We ran DFT (PBE) on Si-site Sb (next to 4 Si, 1 Ta and 3 Ti) in Ti3TaSi8 (Amm2, no. 38) (4.17% Sb) and found that its a is 7.237 angstrom, its unit-cell parameter b is 3.577 angstrom, its cell parameter along the c axis is 13.75 angstrom, its mean distance between the dopant and its 8 nearest neighbours is 2.714 angstrom and its volume change per atom is 2.313 %.
When GaAl6P5As2 (R3m, no. 160) is calculated with DFT (PBE), the a is 3.939 angstrom and the cell parameter along the c axis is 67.54 angstrom.
When InGaO3 (Cm, no. 8) is calculated with DFT (PBEsol), the a is 12.19 angstrom, the unit-cell parameter b is 3.179 angstrom, the cell parameter along the c axis is 6.434 angstrom, the volumetric mass density is 6.445 g/cc, the average nearest-neighbor distance is 1.955 angstrom and the lattice parameter β (conventional cell) is 106.1 deg.
When PtNiAl2 (I4/mmm) is calculated with DFT (r2SCAN), the a is 4.110 angstrom and the cell parameter along the c axis is 12.53 angstrom.
We ran DFT (PBEsol) on P-site Te (next to 1 Al and 3 Ga) in GaAlP2 (R3m, no. 160) (1 in 14) and found that its a is 3.879 angstrom, its cell parameter along the c axis is 19.13 angstrom, its mean distance between the dopant and its 4 nearest neighbours is 2.660 angstrom and its volume change per atom is 2.339 %.
We ran DFT (PBEsol) on MgScGaO4 (R3m) and found that its a is 3.299 angstrom, its cell parameter along the c axis is 25.05 angstrom, its volumetric mass density is 4.283 g/cc, its average nearest-neighbor distance is 1.971 angstrom and its mean separation ⟨d⟩ between gallium and its 5 closest neighbors is 1.923 angstrom.
When Bi2Se3 (Pnma) is measured, a = 11.83, b = 4.09, c = 11.62 Å (diffraction, on the paper's own axes). When Bi2Se3 (Pnma) is calculated with PBE+D3(BJ), the a is 11.66 angstrom, the unit-cell parameter b is 4.119 angstrom and the cell parameter along the c axis is 11.43 angstrom.
We ran DFT (PBEsol) on TaSiC2 (P3m1) and found that its a is 3.208 angstrom and its cell parameter along the c axis is 21.79 angstrom.